{"formula": "TbAl2Ge2", "sg": "P-3m1", "xc": "r²SCAN+rVV10", "ωp,min over all directions [eV]": 1.86, "ħω_p (largest principal component) [eV]": 5.83, "unscreened plasma frequency along a [eV]": 5.83, "plasma frequency along the b axis [eV]": 5.83, "plasma frequency for light polarized along c [eV]": 1.86, "root mean square Fermi velocity [10⁵ m/s]": 8.18}
{"formula": "dysprosium platinum phosphide DyPt8P2", "sg": "C2/m, monoclinic", "case": "(2 0 -1) facet", "xc": "DFT (r2SCAN)", "E_surf [J/m^2]": 1.30}
{"formula": "Nd-Cd compound NdCd6", "sg": "P4/mmm, tetragonal", "xc": "DFT (r2SCAN)", "heat of formation [eV per atom]": -0.20}
{"formula": "hafnium zirconium nitride HfZr5N4", "sg": "C2/m, monoclinic", "xc": "r²SCAN with the coupling to phonons", "γ (r2SCAN) [mJ/(mol K²)]": 17.08}
{"formula": "calcium tantalum nitride Ca3TaN3", "sg": "Cmcm, orthorhombic", "xc": "DFT (r2SCAN)", "shear modulus of elasticity [GPa]": 49, "elastic modulus (E) [GPa]": 124}
{"formula": "Ba-La-Sn compound BaLaSn", "sg": "I4/mmm, tetragonal", "xc": "DFT (r2SCAN)", "computed electronic band gap [eV]": 0.00}
{"formula": "mercury monoxide (HgO)", "sg": "Pm-3m, cubic", "xc": "DFT (r2SCAN)", "atomic volume [Å3/atom]": 13.2, "measured": "HgO (Imm2): volume 16.13 Å³/atom (diffraction)"}
{"formula": "MgPd2", "sg": "Pnma", "xc": "DFT (r2SCAN)", "ρph(300 K) along the best-conducting direction (r2SCAN) [micro-ohm cm]": 4.15, "ratio of the largest to the smallest principal resistivity calculated with r2SCAN": 1.79, "r2SCAN electron-phonon resistivity at 77 K in the Ziman approximation [micro-ohm cm]": 0.86, "r2SCAN phonon-limited TCR at room temperature [% per K]": 0.357, "Drude relaxation time at room temperature (r2SCAN) [fs]": 46.0, "plasma energy ħω_p (r2SCAN) [eV]": 4.66}
{"formula": "La-Ir-In compound LaIrIn2", "sg": "Cmcm, orthorhombic", "case": "(0 1 0) facet", "xc": "DFT (r2SCAN)", "WF [eV]": 3.12}
{"formula": "Ca2Ni3O8", "sg": "C2/m", "xc": "r²SCAN+rVV10", "atomic volume [Å3/atom]": 10.9}
{"formula": "ordered In0.5Al0.5Sb", "sg": "P-4m2, tetragonal", "xc": "AMSET without the carriers' screening of phonons (r²SCAN's bands fitted to HSE06's, with spin-orbit coupling)", "n-type Seebeck coefficient S (10¹⁹ cm⁻³, 600 K, AMSET) [μV K⁻¹]": -251, "electron POP scattering rate at 600 K (undoped crystal) [per ps]": 16.9, "POP share of the total electron scattering rate at 600 K (pure crystal) [%]": 77, "electrical conductivity σ calculated with AMSET for 10¹⁹ cm⁻³ electron doping at 600 K [S/cm]": 465}
{"formula": "scheelite-type strontium molybdate(VI)", "xc": "DFT (r2SCAN)", "net magnetic moment μ [μB/atom]": 0.00}
{"formula": "ordered Ta0.3Nb0.7", "sg": "C2/m, monoclinic", "xc": "DFT (r2SCAN)", "atomic volume [Å3/atom]": 18.0}
{"formula": "half-Heusler FeSbTa", "xc": "strained cells' levels (r²SCAN, without spin-orbit coupling)", "deformation potential constant for holes [eV]": 1.5}
{"formula": "chromium aluminum boride CrAlB", "sg": "Cmcm, orthorhombic", "xc": "DFT (r2SCAN)", "heat of formation [eV per atom]": -0.33}
{"formula": "LiLuSTe", "sg": "R3m, rhombohedral", "xc": "Boltzmann equation in r²SCAN", "mode-averaged phonon linewidth normalized by frequency at room temperature with the r2SCAN meta-GGA [%]": 12.5}